DFT results

formula; symmetry; case; method; remark; result; experiment
zirconium trisulfide; P21/m, no. 11; -1% uniaxial strain along [100]; DFT-LDA; -; "energy relative to the unstrained cell 0.728 meV/atom; uniaxial stress, positive in tension -1.207 GPa"; -
Ga5P2AsBi2; C2, no. 5; -; DFT-LDA; -; formation energy -0.19 eV per atom; -
niobium diboride; P63/mmc, no. 194; -; PBEsol+DMFT; -; "largest lasting moment of a d shell in the paramagnet 0.000 μB; largest instantaneous moment of a d shell 1.678 μB; mass enhancement of the quasiparticles 1.062"; -
ordered Ga0.5Al0.5BN2; Amm2, no. 38; -1.6% biaxial strain in the (001) plane; r2SCAN meta-GGA; -; "lattice constant a 2.768 Å; lattice constant b 5.531 Å; lattice constant c 8.432 Å; density 4.486 g/cm³; mean distance to the nearest neighbour 1.682 Å; shortest distance from Al to its first shell of neighbours 1.839 Å"; -
Pb3SnO6; R-3; +2% uniaxial strain along [11-20], other dimensions held; r2SCAN meta-GGA; without LO-TO splitting; highest zone-center phonon 643 cm⁻¹; -
Si3GeSn2; I-4m2, no. 119; +1% biaxial strain in the (001) plane; DFT (PBEsol); without LO-TO splitting; highest zone-center phonon 357 cm⁻¹; -
ordered Mg0.75Cd0.25S; P-43m, no. 215; -; r2SCAN meta-GGA; -; "mean electronic relative permittivity 4.132; long-wavelength refractive index (mean over directions) 2.033; birefringence (extraordinary less ordinary index) 0.000"; -
FeRh2Sn; I4/mmm; -; r2SCAN meta-GGA; not the ground state; "density 10.55 g/cm³; mean distance to the nearest neighbour 2.703 Å; lattice constant a 4.178 Å; lattice constant c 6.862 Å; mean distance from the Fe site to its 12 nearest neighbours 2.787 Å"; a = 4.15, c = 6.912 Å (tetragonally distorted Heusler, 293 K)
Li2TlAsBr6; R-3, no. 148; -; MACE-MPA-0 (machine-learned potential); -; bulk modulus 15 GPa; -
GaBNP; Pmc21, no. 26; -3.6% uniaxial strain along [100]; HSEsol; -; calculated smallest direct gap 1.286 eV; -
Ge2BiInTe5; Cm, no. 8; -; DFT (PBEsol); "doubtful: differences from other cells or methods may come from unequal k-meshes, smearings or other settings; without LO-TO splitting"; highest zone-center phonon 157 cm⁻¹; -
yttrium nickel borocarbide; I4/mmm, no. 139; -2.4% biaxial strain in the (100) plane; DFT (PBEsol); -; "density of states within about 0.2 eV of the Fermi level 0.423 states/eV per atom; Drude plasma energy (mean over directions) 4.577 eV; resistivity times mean free path, ρλ (mean over directions) 10.98 10⁻¹⁶ Ω m²; energy relative to the unstrained cell 11.50 meV/atom; mean in-plane stress, positive in tension -7.944 GPa"; unstrained YNi2B2C (I4/mmm): plasma energy 4.25 eV (reflectance and EELS)
Na3HgF6; R3; at 16 GPa; PET-MAD-S 1.6 (machine-learned potential); -; volume 11.1 Å³ per atom; -
CuIn3Sb2Te2; P-4m2, no. 115; -3% uniaxial strain along [100]; DFT-LDA; -; "energy relative to the unstrained cell 5.449 meV/atom; uniaxial stress, positive in tension -1.718 GPa"; -
magnesium chromate; Cmcm, no. 63; -; DFT (PBEsol); -; elastic Debye temperature 532.1 K; -
Na2GeMoN4; I-4; -; HSE06 hybrid DFT; -; volume 14.2 Å³ per atom; -
ordered IrPTe0.75S0.25; R3, no. 146; -; DFT-LDA; -; "hole mass (harmonic mean over directions) 0.372 m_e; energy of mixing from IrPTe and IrPS in the P213 structure 64.38 meV/atom"; -
CaLaPt; Cmcm, no. 63; -; r2SCAN+rVV10; -; formation energy -0.81 eV per atom; -
ordered Mg0.25Zn0.75S0.75Se0.25; Amm2, no. 38; -; r2SCAN meta-GGA; -; "lowest optical phonon at the zone centre (negative if imaginary) 67.36 cm⁻¹; mean electronic relative permittivity 5.199; long-wavelength refractive index (mean over directions) 2.280"; -
ordered Cu5Sn0.5Ge0.5; C2/m, no. 12; at 3 GPa; r2SCAN meta-GGA; -; lowest optical phonon at the zone centre (negative if imaginary) 65.65 cm⁻¹; -
cesium tetrabromopalladate(II); I4/mmm, no. 139; -; r2SCAN meta-GGA; -; volume 43.0 Å³ per atom; -
InLa2Zn3Al4; P-4m2, no. 115; -; PET-MAD-S 1.6 (machine-learned potential); without LO-TO splitting; highest zone-center phonon 310 cm⁻¹; -
La3NbO7; Cmcm; -; r2SCAN meta-GGA; -; formation energy -3.58 eV per atom; -
Sr3Sc2O5Te; P4/mmm; -; r2SCANh; -; "onset of strong absorption (10 per μm) 4.546 eV; reflectance at 589 nm 14.08 %; refractive index at 589 nm 2.201; extinction coefficient at 589 nm 0.000; refractive index at 193 nm 2.444; extinction coefficient at 193 nm 1.144"; -
BaPbMo2O8; I-4, no. 82; -; DFT (PBEsol); -; static dielectric constant 28.8; -
AuZn; P-6m2, no. 187; on the lattice of AuAl; r2SCAN meta-GGA; doubtful; mean Fermi velocity 10.06 10⁵ m/s; -
CsLiTe; Pnma, no. 62; -; r2SCAN meta-GGA; -; static dielectric constant 7.5; -
Pb3ZnSe3Te; R3m, no. 160; -; HSEsol; -; hole mass (harmonic mean over directions) 0.302 m_e; -
La2Co3Ni; R-3m; -; r2SCAN meta-GGA; doubtful: it relaxed to a cell whose proportions differ from the given one's by over 8%; "elastic constant C13 56.30 GPa; elastic constant C33 95.48 GPa; elastic constant C44 27.90 GPa; highest zone-centre vibration of the computed cell 243.5 cm⁻¹; largest spin moment on one atom 1.495 μB; Poisson's ratio (Hill average) 0.345"; -
In4NAs3; Pmm2, no. 25; on the lattice of In4NP3; DFT (PBEsol); -; density of states within about 0.2 eV of the Fermi level 0.048 states/eV per atom; -
In3PAsSb; Cm; -; DFT (PBEsol); without LO-TO splitting; highest zone-center phonon 303 cm⁻¹; -
Na2BeS2; Ibam, no. 72; -; mBEEF; -; volume 18.1 Å³ per atom; -